Calculated properties

We ran PET-OMat-S (machine-learned potential) on TlSbTe2 [R3m] and found that its volume is 35.3 Å³ per atom. Measurements on TlSbTe2 (R-3m) find a volume of 32.93 Å³/atom (diffraction).

When IrCuZnSn [I-4m2] is calculated with HSE, the calculated band gap is 0.00 eV.

When SiBiSe3 [R-3] is calculated with PET-OMat-S+D3(BJ) (machine-learned potential), the shear modulus (Hill average) is 13.68 GPa, the Young's modulus (Hill average) is 34.85 GPa, the elastic constant C11 is 66.14 GPa, the elastic constant C12 is 22.76 GPa, the elastic constant C13 is 12.14 GPa and the elastic constant C33 is 28.44 GPa.

When Au2ZnSnS3Te [Cm] is calculated with r²SCAN (remark: without LO-TO splitting), the highest zone-center phonon frequency is 339 cm⁻¹.

When SnHf2SiO8 [Immm] is calculated with TM, the formation energy is -2.88 eV per atom.

When Mg2LaY3 [P4/mmm] is calculated with HSE, the calculated band gap is 0.00 eV.

We ran r²SCAN on MgZn2Sc2O6 [R3m] and found that its density is 4.239 g/cm³, its mean distance to the nearest neighbour is 1.981 Å, its lattice constant a is 3.336 Å, its lattice constant c is 41.58 Å and its mean distance from the Sc site to its first shell of neighbours is 2.095 Å.

We ran rVV10 on C2HgN2S2 [C2/m] (at 1.5 GPa) and found that its lowest optical phonon at the zone centre (negative if imaginary) is 34.26 cm⁻¹.

We ran GGA-PBEsol on MgYCu2Si2 [P-3m1] (on the lattice of MgYPt2Si2) and found that its resistivity at 300 K is 24.2 μΩ cm.

We ran r²SCAN on LaRh2GaGe [I4mm] and found that its density of states within about 0.2 eV of the Fermi level is 0.474 states/eV per atom, its Drude plasma energy (mean over directions) is 4.276 eV, its Drude plasma energy (in the basal plane) is 3.324 eV, its Drude plasma energy (along c) is 5.724 eV, its resistivity times mean free path, ρλ (mean over directions) is 15.10 10⁻¹⁶ Ω m² and its resistivity times mean free path, ρλ (in the basal plane) is 23.30 10⁻¹⁶ Ω m².

When Tl2MgF4 [I4/mmm] is calculated with PET-MAD-S 1.6 (machine-learned potential), the volume is 16.2 Å³ per atom.

When Cu2HgSnSTe3 [Cm] (at 4.5 GPa) is calculated with r²SCAN, the volume is 25.9 Å³ per atom.

We ran GGA-PBEsol on Ba2Br5 [Ibam] (-0.75% biaxial strain in the (001) plane) (remark: without LO-TO splitting) and found that its highest zone-center phonon frequency is 153 cm⁻¹.

When Na2ScBiS4 [P2/m] is calculated with GGA-PBEsol (remark: without LO-TO splitting), the highest zone-center phonon frequency is 286 cm⁻¹.

We ran DFT-LDA on TaNbPd2 [P4/mmm] (remark: doubtful) and found that its mean Fermi velocity is 4.739 10⁵ m/s.

We ran GGA-PBEsol on MgCdMn4Te6 [P3m1] (remark: not the ground state) and found that its net magnetic moment is 1.66 μB per atom.

When PdSn4 [Ccce] is calculated with GGA-PBEsol (remark: without LO-TO splitting), the highest zone-center phonon frequency is 166 cm⁻¹.

When Al5N2As3 [Imm2] is calculated with MACE-MPA-0 (machine-learned potential) (remark: doubtful: it relaxed to a cell whose proportions differ from the given one's by over 8%), the shear modulus (Hill average) is 40.91 GPa, the Young's modulus (Hill average) is 107.8 GPa, the Poisson's ratio (Hill average) is 0.318, the longitudinal speed of sound in a polycrystal is 6.368 km/s, the transverse speed of sound in a polycrystal is 3.289 km/s and the elastic Debye temperature is 426.1 K.

We ran HSE on CdSiPBi [I212121] (+2.4% uniaxial strain along [010]) and found that its calculated smallest direct gap is 0.249 eV, its energy relative to the unstrained cell is 2.719 meV/atom and its uniaxial stress, positive in tension is 1.449 GPa.

When Mg2AgAlS4 [I-42m] is calculated with r²SCAN, the mean electron effective mass is 0.26 electron masses.

When Li2Cd2BrCl5 [P1] is calculated with GGA-PBEsol, the bulk modulus is 34 GPa.

When ZrPtSSe3 [P3m1] is calculated with rVV10 (remark: without LO-TO splitting), the highest zone-center phonon frequency is 293 cm⁻¹.

When Ba2CuZn [R3m] is calculated with r²SCAN+D3(BJ) (remark: without LO-TO splitting), the highest zone-center phonon frequency is 142 cm⁻¹.

When BeZn3Se4 [R3m] is calculated with r²SCAN+rVV10, the formation energy is -0.83 eV per atom.